DFT results

With r2SCAN+rVV10, we obtain for the (110) facet of ordered Sc0.5In0.5N in No. 123 (11.4 Å thick layer) an ionization energy of 3.9 eV.
Calculations on Y2Zn17 in R-3m with DFT (PBEsol) yield an enthalpy of formation of -0.3 eV/atom. In the lab, it shows a formation enthalpy of -533 kJ/mol, or -0.291 eV/atom (298 K, Zn vapour pressure).
Calculations on a phosphorus atom occupying a tellurium lattice site (P_{Te}) in MgTe in No. 36 (+1.5% biaxial strain in the (10-10) plane, 1/16 doping) with vdW-DF-cx (remark: doubtful: the moment doesn't fit the electron count, so bands are partly filled on this k-mesh) yield a net spin magnetisation per cell of 0.750 Bohr magnetons and a maximum spin magnetic moment on a single atom of 0.306 Bohr magnetons.
Calculations on LaYTa2O8 in No. 5 with DFT-LDA yield a length of lattice vector a of 7.004 Å, a b lattice parameter of 11.00 Å and a c of 5.055 Å.
With MACE-MPA-0 (machine-learned potential), we obtain for an atomically thin sheet of ordered MgFeClI2.5Br0.5 an enthalpy of formation of -0.9 eV/atom.
With DFT-LDA, we obtain for the (100) facet of NbAs in No. 109 (6.9 Å thick layer) (remark: doubtful: it includes the strain energy of another functional's geometry) a surface energy per unit area of 2.6 J m-2.
With DFT-LDA, we obtain for ordered Cd0.25Hg0.75Br2 in No. 25 a CBM effective mass of 0.21 m_e.
With r2SCAN+D3(BJ), we obtain for an atomically thin sheet of BeCl2 in No. 164 (1-layer) an electron affinity of 1.4 eV.
With DFT (PBEsol), we obtain for the (001) facet of NaTl in No. 227 (9.3 Å thick layer) (remark: doubtful) an electronic DOS in a window of about ±0.2 eV centered on the Fermi energy of 0.585 states/eV per atom.
Calculations on PtPdSe2S2 in P-1 with rev-vdW-DF2 yield a length of lattice vector a of 5.592 Å, a b lattice parameter of 5.709 Å and a c of 7.892 Å.
Calculations on AuZr2 in No. 139 with DFT-LDA yield an electronic DOS in a window of about ±0.2 eV centered on the Fermi energy of 0.539 states/eV per atom and a Fermi velocity averaged over the Fermi surface of 4.365 10⁵ m/s.
Calculations on the (100) facet of FePdNi2 in No. 139 (7.3 Å thick layer) with DFT (PBEsol) yield a surface energy per unit area of 2.4 J m-2.